First-principles data

Formula & Symmetry & Case & experimental value & Theory & Remark & Result \\
\hline
SiC & Pnnm, #58 & under an applied pressure of 3 GPa & SiC (R3m) at ambient pressure: volume 10.36 Å³/atom (diffraction) & GGA-PBEsol & - & mean atomic volume 10.7 Å³ per atom \\
NiTeO & P4/nmm & - & - & GGA-PBEsol & - & lattice parameter along the a axis 3.696 Å; lattice constant c 7.713 Å; D$_{calc}$ 6.376 g/cm^3; average nearest-neighbor distance ⟨d$_{NN}$⟩ 2.109 Å; mean Ni–neighbor distance (4 nearest neighbors) 1.915 Å \\
Ca$_2$NiPd & Immm, #71 & - & - & BLYP & - & density of states within about 0.4 eV of the Fermi energy 0.466 states/eV per atom \\
TaVIr$_2$ & I-4m2, #119 & - & - & PET-OMat-S (machine-learned potential) & - & ΔH$_f$ -0.48 eV per atom \\
ordered MgS$_{0.2}$Se$_{0.8}$ & Immm, #71 & uniaxial strain ε = +3.6% along [010] & - & B1WC & - & theoretical minimum direct band gap 2.961 eV \\
L21 VRu$_2$Si & - & under an applied pressure of 5 GPa & - & HSE & not the ground state & lowest optical phonon frequency at Γ (imaginary shown as negative) 251.1 1/cm \\
AgPbBr$_3$ & Pm, #6 & +1.2% biaxial strain parallel to (001) & - & r²SCAN & - & strain energy E$_s$ 0.950 meV atom⁻¹; mean in-plane normal stress in the tension-positive convention 0.342 GPa \\
MgHg2Te3 & Cmc21 & - & - & GGA-PBEsol & - & lowest optical phonon frequency at Γ (imaginary shown as negative) 20.13 1/cm \\